First-principles data

With rVV10, we obtain for SnWS<sub>4</sub> [Cm] an average DOS within approximately ±0.2 eV of the Fermi level of 0.347 states/eV per atom, a VRH shear modulus G of 16.56 GPa, a VRH Young's modulus of 42.69 GPa and a Voigt-Reuss-Hill Poisson ratio ν<sub>VRH</sub> of 0.289.

With r2SCAN+rVV10, we obtain for YAu<sub>2</sub> [I4/mmm] an average DOS within approximately ±0.2 eV of the Fermi level of 0.342 states/eV per atom and a mean Fermi velocity ⟨v<sub>F</sub>⟩ of 6.909 10⁵ m/s.

Calculations on zircon-type ScPO<sub>4</sub> with DFT-PBEsol yield a mean atomic volume of 10.4 Å3/atom. Experiment gives ScPO4 (I41/amd) a volume of 10.43 Å³/atom (diffraction).

Calculations on ordered BaSe<sub>0.25</sub>Te<sub>0.75</sub> [Cmmm] (biaxially strained by -1.6% in the (001) plane) with N12 yield an average high-frequency dielectric constant of 5.842 and a direction-averaged n(0) of 2.417.

Calculations on ScBa<sub>2</sub>TaO<sub>6</sub> [Amm2] with DFT-r2SCAN (remark: doubtful) yield a m<sub>h</sub>* (harmonic average over directions) of 1.718 m0.

With DFT-PBEsol, we obtain for MgS<sub>2</sub> [Pa-3] (+2% equibiaxial strain in (001), other strain components zero) a strain-induced change in total energy of 6.868 meV per atom and a mean in-plane stress (negative in compression) of 2.855 GPa.

Calculations on TiSnTaSe6 [P3m1] with rVV10 (remark: without LO-TO splitting) yield a top zone-centre optical mode of 268 cm-1.

Calculations on LaAuSTe [R-3m] with DFT (LDA) (remark: doubtful: it includes the strain energy of another functional's geometry) yield a heat of formation of -1.20 eV/atom.